[r²SCAN] Mg2Ni3Si in R-3m: phonon energy ħω below which 50% of the resistivity ρ(77 K) arises = 20 meV
[r2SCAN+U and HSE06] SrMnSeO6 in P312, #149 (remark: signs depend on the cell's orientation): d14 coefficient = -0.8 pC/N, d22 coefficient = -1.3 pC/N
[r²SCAN] ScZr3Sb2 in I4mm: Sc RMS displacement per axis at 0 K = 0.047 angstrom, Zr RMS displacement per axis at 0 K = 0.039 angstrom, Sb RMS displacement per axis at 0 K = 0.035 angstrom
[r2SCAN+rVV10 and r2SCAN] CaMg5Bi4 in P-3m1, #164: frequency ω of the strongest infrared-active mode = 202 cm^-1, infrared intensity I_IR of the strongest IR-active phonon = 1210 km/mol, total infrared absorption intensity = 3748 km/mol, max. polar LO freq. = 245 cm^-1
[r2SCAN + spin-orbit coupling] CsCuS4 in P212121 (remark: The holes are so heavy that they may hop rather than move in bands, which the calculation assumes): intrinsic electron or hole concentration at 900 K = 8.8e+15 cm⁻³
[r²SCAN] K2SrTa2O7 in I4/mmm, #139: computed E_gap = 2.61 eV [measured: band gap = 3.8 eV (powder, diffuse reflectance)]
[r2SCAN+rVV10] CdSiSb2 in I-42d, #122, at a temperature of 300 K: frequency at 50% cumulative lattice thermal conductivity = 27 cm^-1, frequency at 90% cumulative lattice thermal conductivity = 87 cm^-1
[r2SCAN+rVV10] K4SnTe2Se2 in Pnma, #62: vib. free energy (50 K) = 18 meV/atom, vib. free energy (100 K) = 9 meV/atom, vib. free energy (200 K) = -21 meV/atom, vib. free energy (298 K) = -64 meV/atom, vib. free energy (600 K) = -238 meV/atom, vib. free energy (1000 K) = -530 meV/atom
[r²SCAN] GaN: temperature coefficient of the conduction band edge at 300 K (fixed lattice) = -0.15 meV/K, zero-point shift ΔE_CBM excluding lattice expansion = -84 meV, fixed-lattice ΔE_CBM(300 K) = -110 meV
[r²SCAN] Pt2In14Ga3O8F15 in R-3, #148 (remark: without LO-TO splitting): highest optical phonon frequency at Γ = 677 cm^-1
[HSE06 + spin-orbit coupling] AlF3 in Pm-3m, #221, hole-type charge carriers: maximum PF/τ at 300 K = 41 ×10¹⁰ W/(m K² s), maximum PF/τ at 600 K = 65 ×10¹⁰ W/(m K² s), maximum PF/τ at 900 K = 80 ×10¹⁰ W/(m K² s)
[r²SCAN] Rb2LiAsO4 in Cmc21, #36: Rb a-axis RMS displacement at 298 K = 0.135 angstrom, root-mean-square displacement of rubidium atoms along b at 298 K = 0.147 angstrom, root mean square atomic displacement (Rb, ∥ c, 298 K) = 0.133 angstrom, Li a-axis RMS displacement at 298 K = 0.126 angstrom, root-mean-square displacement of lithium atoms along b at 298 K = 0.136 angstrom, root mean square atomic displacement (Li, ∥ c, 298 K) = 0.126 angstrom
[HSE06] Cs2NaErCl6 in Fm-3m, #225, negative charge carriers (e⁻): thermoelectric power (TEP) at 900 K with doping of 1e+18 per cubic centimetre = -785 uV/K, thermoelectric power (TEP) at 900 K with doping of 1e+19 per cubic centimetre = -586 uV/K, thermoelectric power (TEP) at 900 K with doping of 1e+20 per cubic centimetre = -389 uV/K, thermoelectric power (TEP) at 900 K with doping of 1e+21 per cubic centimetre = -198 uV/K
[HSE06 + spin-orbit coupling] Pb2HgO2Cl2 in C2/m, #12, negative charge carriers (e⁻): thermoelectric power (TEP) at 900 K with doping of 1e+18 per cubic centimetre = -625 uV/K, thermoelectric power (TEP) at 900 K with doping of 1e+19 per cubic centimetre = -428 uV/K, thermoelectric power (TEP) at 900 K with doping of 1e+20 per cubic centimetre = -247 uV/K, thermoelectric power (TEP) at 900 K with doping of 1e+21 per cubic centimetre = -109 uV/K
[r2SCAN+U and HSE06] La3YFe4O12 in Pm: elastic stiffness C11 = 305 GPa, elastic stiffness C12 = 134 GPa, elastic stiffness C13 = 131 GPa, elastic stiffness C22 = 282 GPa, elastic stiffness C23 = 124 GPa, elastic stiffness C33 = 259 GPa
[HSE06 + spin-orbit coupling] Ag6TaVS8 in P-4m2, #115: intrinsic Seebeck coefficient along the a axis at 900 K = 1049 uV/K, intrinsic S_cc(900 K) = 827 uV/K
[r2SCAN + spin-orbit coupling] rock-salt PbTe in Fm-3m, electrons (remark: The undoped crystal's own electrons and holes change the coefficient by 10 μV/K or more up to 10¹⁸ per cm³ at 300 K, up to 10¹⁹ at 600 K and up to 10¹⁹ at 900 K, and the second set's often at heavier doping and lower temperature too. Those values hang on the gap, and on giving electrons and holes the same relaxation time. r2SCAN usually makes a gap too narrow. HSE06 gives these bands a gap of 0.20 eV): maximum PF/τ at 300 K = 6.2 ×10¹⁰ W/(m K² s), maximum PF/τ at 600 K = 27 ×10¹⁰ W/(m K² s), maximum PF/τ at 900 K = 61 ×10¹⁰ W/(m K² s)
[r2SCAN + spin-orbit coupling] IrSbSe in Pca21, electrons (remark: The undoped crystal's own electrons and holes change the coefficient by 10 μV/K or more up to 10¹⁸ per cm³ at 900 K, and the second set's often at heavier doping and lower temperature too. Those values hang on the gap, and on giving electrons and holes the same relaxation time. r2SCAN usually makes a gap too narrow. HSE06 gives these bands a gap of 1.55 eV): thermoelectric power (TEP) at 600 K with doping of 1e+18 per cubic centimetre = -538 uV/K, thermoelectric power (TEP) at 600 K with doping of 1e+19 per cubic centimetre = -342 uV/K, thermoelectric power (TEP) at 600 K with doping of 1e+20 per cubic centimetre = -167 uV/K, thermoelectric power (TEP) at 600 K with doping of 1e+21 per cubic centimetre = -94 uV/K
[r2SCAN and HSE06] CaPtF5 in C2/c, #15: max. polar LO freq. = 668 cm^-1
[r2SCAN+U and HSE06] Ba3YFe2O9 in P3m1: largest longitudinal piezoelectric stress constant = 0.41 C/m², longitudinal piezoelectric d constant maximised over direction = 2.3 pC/N, maximum shear piezoelectric coefficient d = 3.5 pC/N, hydrostatic d coefficient magnitude = 3.5 pC/N, largest longitudinal piezoelectric voltage constant = 10.5 mV m/N, max. thickness-mode k² = 0.4 %
[r²SCAN] Tb3Au3Sb4 in I-43d, #220: frequency ω of the strongest infrared-active mode = 110 cm^-1, infrared intensity I_IR of the strongest IR-active phonon = 414 km/mol, total infrared absorption intensity = 1019 km/mol, max. polar LO freq. = 165 cm^-1
[r2SCAN+rVV10] PdO2 in P63mc, #186: vib. free energy (50 K) = 79 meV/atom, vib. free energy (100 K) = 78 meV/atom, vib. free energy (200 K) = 72 meV/atom, vib. free energy (298 K) = 60 meV/atom, vib. free energy (600 K) = -11 meV/atom, vib. free energy (1000 K) = -158 meV/atom
[r²SCAN] B2 NiSi in Pm-3m: Ni RMS displacement per axis at 0 K = 0.050 angstrom, Si RMS displacement per axis at 0 K = 0.052 angstrom
[r²SCAN] Mg4B6O12S in I-43m, #217, at a temperature of 300 K: median heat-carrier MFP = 130 nm, median group velocity of heat-carrying phonons = 4.7 km/s, κ-weighted median phonon relaxation time = 24 ps
[HSE06] β-Li2TiO3: high-frequency relative permittivity = 4.09, refractive index (RI) = 2.02, birefringence Δn = 0.274, reflectance R (hν < E_g) = 0.114, electronic polarizability = 6.38 Å³ per formula unit
[HSE06 + spin-orbit coupling] SrLaGa3O7 in Cmm2, #35, hole-type charge carriers: thermoelectric power (TEP) at 600 K with doping of 1e+18 per cubic centimetre = 726 uV/K, thermoelectric power (TEP) at 600 K with doping of 1e+19 per cubic centimetre = 528 uV/K, thermoelectric power (TEP) at 600 K with doping of 1e+20 per cubic centimetre = 332 uV/K, thermoelectric power (TEP) at 600 K with doping of 1e+21 per cubic centimetre = 152 uV/K
[r2SCAN+U] VMoF6 in R-3, #148, at a temperature of 600 K: cubic force at classical thermal amplitudes (% of harmonic) = 27, four-phonon percentage of the total scattering rate of heat-carrying phonons = 18, percentage of lattice thermal conductivity from wave-like tunnelling = 12
[r2SCAN + spin-orbit coupling] Al2SeS2 in I41md, #109, negative charge carriers (e⁻): maximum PF/τ at 300 K = 2.5 ×10¹⁰ W/(m K² s), maximum PF/τ at 600 K = 9.9 ×10¹⁰ W/(m K² s), maximum PF/τ at 900 K = 17 ×10¹⁰ W/(m K² s)
[HSE06 + spin-orbit coupling] beta-MgAgSb: undoped electrical conductivity over relaxation time along the a axis at 300 K = 100 ×10¹⁸ per Ω m s, undoped electrical conductivity over relaxation time along the a axis at 600 K = 110 ×10¹⁸ per Ω m s, undoped electrical conductivity over relaxation time along the a axis at 900 K = 110 ×10¹⁸ per Ω m s, intrinsic electrical conductivity in the c direction divided by the relaxation time at 300 K = 83 ×10¹⁸ per Ω m s, intrinsic electrical conductivity in the c direction divided by the relaxation time at 600 K = 83 ×10¹⁸ per Ω m s, intrinsic electrical conductivity in the c direction divided by the relaxation time at 900 K = 85 ×10¹⁸ per Ω m s
[r2SCAN+U] Cs2VF6 in Cmcm, #63: Cs a-axis RMS displacement at 298 K = 0.133 angstrom, root-mean-square displacement of cesium atoms along b at 298 K = 0.143 angstrom, root mean square atomic displacement (Cs, ∥ c, 298 K) = 0.151 angstrom, V a-axis RMS displacement at 298 K = 0.106 angstrom, root-mean-square displacement of vanadium atoms along b at 298 K = 0.121 angstrom, root mean square atomic displacement (V, ∥ c, 298 K) = 0.121 angstrom
[HSE06] double perovskite NaLaMgWO6 in C2/m, #12: high-frequency relative permittivity = 3.88, refractive index (RI) = 1.97, birefringence Δn = 0.083, reflectance R (hν < E_g) = 0.107, electronic polarizability = 14.1 Å³ per formula unit
[r2SCAN+rVV10] GaSCl in Pmn21, #31: average vibrational frequency of the gallium atoms = 187 cm^-1, average vibrational frequency of the sulfur atoms = 280 cm^-1, average vibrational frequency of the chlorine atoms = 172 cm^-1